* CdCu4Sc [#216]: GGA-PBEsol volume per atom 14 Å³ per atom
* scheelite SrWO4 [I41/a], -1.5% uniaxial strain along [110]: GGA-PBEsol calculated Eg^dir 4.413 eV
* SnAuAs [#160]: RPA@r2SCAN enthalpy of formation 0.0 eV atom⁻¹
* NiIr2Zr [#123]: r²SCAN enthalpy of formation -0.7 eV atom⁻¹
* RbBa2SbO [P4/mmm]: MS1 volume per atom 33 Å³ per atom
* Pt3Cu2 [#164]: EAM (force field) G_Hill 31.62 GPa, aggregate Young's modulus Y (VRH) 90.21 GPa, elastic tensor component C11 248.6 GPa, elastic tensor component C12 214.8 GPa, elastic tensor component C13 159.2 GPa, elastic tensor component C33 277.1 GPa
* Cd3Mg2SeTe4 [#160], ε_biax = +1.6% in the (10-10) plane: PET-MAD-S 1.6 (machine-learned potential) volume per atom 34 Å³ per atom
* cubic MoBaO3: GGA-PBEsol density of states within about 0.4 eV of the Fermi energy 0.383 states/eV per atom
* W2NbC [#63]: GGA-PBEsol density of states within about 0.2 eV of the Fermi energy 0.573 states/eV per atom, G_Hill 121.8 GPa, aggregate Young's modulus Y (VRH) 322.8 GPa, Poisson's ratio from the Hill-averaged bulk and shear moduli 0.325, speed of sound (longitudinal, polycrystalline) 5.628 km s⁻¹, transverse elastic wave velocity in the polycrystal 2.863 km s⁻¹
* delafossite silver aluminate [#166], at 6 GPa: GGA-PBEsol elastic tensor component C33 562.7 GPa, elastic tensor component C44 16.47 GPa, Poisson's ratio from the Hill-averaged bulk and shear moduli 0.352
* Ru2YGe2 [#139], lattice parameters set to CaRu2Ge2 values: LDA density of states within about 0.2 eV of the Fermi energy 0.565 states/eV per atom
* CuAlCOCl4 [P-1], +0.5% uniaxial strain along [100]: r2SCAN+D3(BJ) volume per atom 23 Å³ per atom [measured: unstrained CuAlCOCl4 (P-1): volume 24.41 Å³/atom (298 K, diffraction)]
* Al3AgSc3Ge2 [#189]: r²SCAN intrinsic resistivity at 300 K 55 μΩ·cm
* TiGeTe [#129], lattice parameters set to HfGeTe values: MACE-MPA-0 (machine-learned potential) (remark: without LO-TO splitting) highest-frequency Γ mode without LO–TO splitting 221 cm-1
* TiZnY2O6 [#148]: HSE calculated Eg^dir 4.992 eV, hole effective mass (harmonic mean over directions) 1.031 mₑ, G_Hill 60.03 GPa, aggregate Young's modulus Y (VRH) 156.1 GPa, elastic tensor component C11 279.4 GPa, elastic tensor component C12 150.1 GPa
* SnRh3 [#221]: rev-vdW-DF2 (remark: doubtful: it includes the strain energy of another functional's geometry) structural energy difference relative to the P63/mmc form 32.84 meV/atom
* HgLi2SiSe4 [#121]: r²SCAN volume per atom 24 Å³ per atom
* CsGeTlCl6 [#149]: r²SCAN enthalpy of formation -1.2 eV atom⁻¹
* Heusler InNi2Sc: HSE enthalpy of formation -0.5 eV atom⁻¹
* Nb2LuYO8 [#82]: r²SCAN hole effective mass (harmonic mean over directions) 2.065 mₑ
* SrPt3Zn2 [P6/mmm]: r²SCAN volume per atom 18 Å³ per atom
* NbYb6O12 [#148]: r²SCAN (remark: doubtful: two programs disagree under PBEsol) c-axis lattice parameter 9.180 Å, ⟨d⟩ from the Yb site to its 7 NNs 2.289 Å
* RbTlSe [#216]: rSCAN volume per atom 39 Å³ per atom
* 4Hb-tantalum disulfide, ε_biax = +0.5% in the (0001) plane: HSEsol calculated energy band gap 0.0 eV